As measured, GeS (Pnma) has a smallest direct gap of 1.6 eV (single crystal, room-temperature absorption).
Task: estimate the LDA+SOC result for orthorhombic GeS.
Answer: calculated smallest direct gap 1.071 eV

Task: estimate the PET-MAD-S 1.6 (machine-learned potential) result for hexagonal TiNb5N6 (space group P-6m2) (remark: without LO-TO splitting).
Answer: top optical phonon 674 cm-1

Task: estimate the DFT-PBE result for tetragonal Zr2Cd (space group I4/mmm).
Answer: density of states within about 0.2 eV of the Fermi level 0.790 states/eV per atom and mean Fermi velocity 3.596 10⁵ m/s

Task: estimate the DFT (LDA) result for rhombohedral GaAlO3 (space group R-3) (+2.4% uniaxial strain along [0001]).
Answer: hole mass (harmonic mean over directions) 1.657 m_e

Q: What does MACE-MPA-0 (machine-learned potential) give for rhombohedral Ga3AlSb3As (space group R3m)?
A: The energy of formation is -0.20 eV/atom.

Q: What does DFT-PBE give for cubic Ag2NiSn (space group F-43m) (-1% uniaxial strain along [001])?
A: The calculated band gap is 0.00 eV.

Q: What does SevenNet-l3i5 (machine-learned potential) give for tetragonal Ga2Ir (space group P4/mmm) (remark: without LO-TO splitting)?
A: The top optical phonon is 269 cm-1.

Experimentally, Cu2ZnSnS4 (I-4) has a volume of 20.02 Å³/atom (293 K, diffraction).
Task: estimate the PET-OMat-S+D3(BJ) (machine-learned potential) result for stannite-type Cu2ZnSnS4.
Answer: volume 19.5 Å³/atom

Task: estimate the revPBE result for a 2D sheet of Pt3Te2 (remark: doubtful).
Answer: density of states within about 0.2 eV of the Fermi level 0.349 states/eV per atom

Task: estimate the PET-OMat-S (machine-learned potential) result for hexagonal InS (space group P-6m2) (remark: doubtful: it includes the strain energy of another functional's geometry).
Answer: energy relative to the P63/mmc structure 3.50 meV/atom

Task: estimate the PBE+U result for GdCu6Al6 (space group Immm).
Answer: volume 14.8 Å³/atom

Task: estimate the PET-OMAD-S (machine-learned potential) result for trigonal Sn5C4Ge (space group P3m1) (remark: doubtful: it relaxed to a cell whose proportions differ from the given one's by over 8%).
Answer: elastic constant C44 39.66 GPa, Poisson's ratio (Hill average) 0.308, longitudinal speed of sound in a polycrystal 4.984 km/s, transverse speed of sound in a polycrystal 2.625 km/s and elastic Debye temperature 334.1 K